Calculated properties

Ba2YZn4O8 (space group Cmmm) / PBE / D_calc: 5.799 g cm⁻³ / average distance from each atom to its closest neighbor: 2.112 Å / lattice parameter a: 4.075 Å / lattice parameter b: 27.36 Å / c-axis length: 3.868 Å / ⟨d⟩ from the Zn site to its 4 NNs: 2.006 Å
Be5Zn (space group P6/mmm) / PBE / D_calc: 3.261 g cm⁻³ / average distance from each atom to its closest neighbor: 2.198 Å / lattice parameter a: 4.254 Å / c-axis length: 3.587 Å / ⟨d⟩ from the Zn site to its 18 NNs: 2.674 Å
TiMoSe2Te2 (space group P3m1) / rev-vdW-DF2 / D_calc: 6.529 g cm⁻³ / average distance from each atom to its closest neighbor: 2.622 Å / lattice parameter a: 3.496 Å / c-axis length: 13.38 Å / ⟨d⟩ from the Ti site to its 6 NNs: 2.663 Å
lead telluride (space group P6_3/mmc) / PBEsol / D_calc: 6.699 g cm⁻³ / average distance from each atom to its closest neighbor: 3.137 Å / lattice parameter a: 5.433 Å / c-axis length: 6.492 Å / minimum nearest-neighbour distance for Pb: 3.137 Å [measured: PbTe (altaite, Fm-3m): density = 8.2 g/cm³]
ordered GaAs0.5Sb0.5 (space group Ima2) / PBE / D_calc: 5.196 g cm⁻³ / average distance from each atom to its closest neighbor: 2.548 Å / lattice parameter a: 8.469 Å / lattice parameter b: 8.473 Å / c-axis length: 11.98 Å
BaSrZrPbO6 (space group Pmmm) / PBEsol / D_calc: 6.918 g cm⁻³ / average distance from each atom to its closest neighbor: 2.254 Å / lattice parameter a: 4.217 Å / lattice parameter b: 5.920 Å / c-axis length: 5.954 Å / ⟨d⟩ from the Pb site to its 6 NNs: 2.129 Å
ZrSnSe4 (space group P2/m) / PBE+D3(BJ) / D_calc: 5.781 g cm⁻³ / average distance from each atom to its closest neighbor: 2.698 Å / lattice parameter a: 5.974 Å / lattice parameter b: 3.773 Å / c-axis length: 6.706 Å / lattice parameter β (conventional cell): 92.21 deg
copper(I) sulfide (space group Pn-3m) / LDA / D_calc: 4.701 g cm⁻³ / average distance from each atom to its closest neighbor: 2.090 Å / lattice parameter a: 4.826 Å / ⟨d⟩ from the S site to its 4 NNs: 2.090 Å [measured: Cu2S (phase not stated): density = 5.6 g/cm³ (293 to 298 K)]
BiSbS3 (space group Cm) / PBE+D3(BJ) / D_calc: 5.858 g cm⁻³ / average distance from each atom to its closest neighbor: 2.579 Å / lattice parameter a: 14.30 Å / lattice parameter b: 3.844 Å / c-axis length: 8.826 Å / lattice parameter β (conventional cell): 94.14 deg
K2TaNbO6 (space group Fm-3m) / PBEsol / D_calc: 5.896 g cm⁻³ / average distance from each atom to its closest neighbor: 2.154 Å / lattice parameter a: 7.962 Å / minimum nearest-neighbour distance for Nb: 1.992 Å
indium (space group Cmce) / PBEsol (remark: doubtful) / D_calc: 6.730 g cm⁻³ [measured: In (face-centred tetragonal, I4/mmm): density = 7.3 g/cm³ (293 K)]
Pd2Ag3Cu2Ga (space group Pmmm) / PBE / D_calc: 9.920 g cm⁻³ / average distance from each atom to its closest neighbor: 2.698 Å / lattice parameter a: 3.816 Å / lattice parameter b: 4.148 Å / c-axis length: 7.754 Å / ⟨d⟩ from the Pd site to its 12 NNs: 2.794 Å
BiGaS2Te (space group Imm2) / r²SCAN / D_calc: 4.702 g cm⁻³ / average distance from each atom to its closest neighbor: 2.468 Å / lattice parameter a: 7.056 Å / lattice parameter b: 7.460 Å / c-axis length: 12.62 Å / ⟨d⟩ from the Bi site to its 4 NNs: 2.839 Å
β-tin Ge (space group I41/amd) / PBEsol / D_calc: 6.577 g cm⁻³ / average distance from each atom to its closest neighbor: 2.652 Å / lattice parameter a: 5.115 Å / c-axis length: 2.804 Å / ⟨d⟩ from the Ge site to its 6 NNs: 2.702 Å [measured: Ge (α, Fd-3m): density = 5.32 g/cm³]
HfVS4 (space group R-3m) / PBEsol / D_calc: 5.647 g cm⁻³ / average distance from each atom to its closest neighbor: 2.507 Å / lattice parameter a: 4.145 Å / c-axis length: 21.20 Å / mean radius of the first coordination shell around the sulfur site: 2.710 Å
ordered PtRuGe0.5Si1.5 (space group Pm) / PBE / D_calc: 10.54 g cm⁻³ / average distance from each atom to its closest neighbor: 2.440 Å / lattice parameter a: 5.712 Å / lattice parameter b: 3.208 Å / c-axis length: 6.442 Å / lattice parameter β (conventional cell): 90.21 deg
Nd2NiO4 (space group I4/mmm) / PBE / D_calc: 7.483 g cm⁻³ / average distance from each atom to its closest neighbor: 2.153 Å / lattice parameter a: 3.885 Å / c-axis length: 12.09 Å / ⟨d⟩ from the Ni site to its 4 NNs: 1.943 Å [measured: a = 3.81, c = 12.31 Å (K2MgF4 type)]
B2 cesium chloride / PBE / D_calc: 3.774 g cm⁻³ / average distance from each atom to its closest neighbor: 3.637 Å / lattice parameter a: 4.200 Å / ⟨d⟩ from the Cl site to its 8 NNs: 3.637 Å [measured: density = 3.97 g/cm³ (288 to 298 K), a = 4.11 Å (CsCl type)]
Ga3AsP2 (space group P3m1) / PBEsol / D_calc: 4.579 g cm⁻³ / average distance from each atom to its closest neighbor: 2.368 Å / lattice parameter a: 3.896 Å / c-axis length: 9.548 Å / ⟨d⟩ from the P site to its 4 NNs: 2.370 Å
Cd2Bi2Te5 (space group P-3m1) / rev-vdW-DF2 / D_calc: 6.998 g cm⁻³ / average distance from each atom to its closest neighbor: 2.984 Å / lattice parameter a: 4.525 Å / c-axis length: 17.14 Å / ⟨d⟩ from the Cd site to its 3 NNs: 2.773 Å
bismuth ruthenate pyrochlore, biaxial ε∥ = -1%, (110) plane / r²SCAN / D_calc: 9.025 g cm⁻³ / average distance from each atom to its closest neighbor: 2.046 Å / shortest center-to-vertex distance in the Ru coordination polyhedron: 1.977 Å / first-shell Ru bond distance (max.): 1.998 Å / ε⊥ (normal to the (110) plane): 0.771 %
ordered Hf0.25Zr0.5Ti0.25Se2 (space group I-42m) / PBE / D_calc: 6.019 g cm⁻³ / average distance from each atom to its closest neighbor: 2.585 Å / lattice parameter a: 6.523 Å / c-axis length: 13.49 Å / mean radius of the first coordination shell around the selenium site: 2.644 Å
BaIr2B2 (space group I4/mmm) / PBEsol / D_calc: 10.44 g cm⁻³ / average distance from each atom to its closest neighbor: 2.377 Å / lattice parameter a: 3.918 Å / c-axis length: 11.26 Å / ⟨d⟩ from the B site to its 4 NNs: 2.113 Å [measured: a = 3.935 Å]
Na6CTe (space group Pmmm) / PBEsol / D_calc: 1.832 g cm⁻³ / average distance from each atom to its closest neighbor: 2.639 Å / lattice parameter a: 5.009 Å / lattice parameter b: 5.594 Å / c-axis length: 8.977 Å / ⟨d⟩ from the Te site to its 8 NNs: 3.085 Å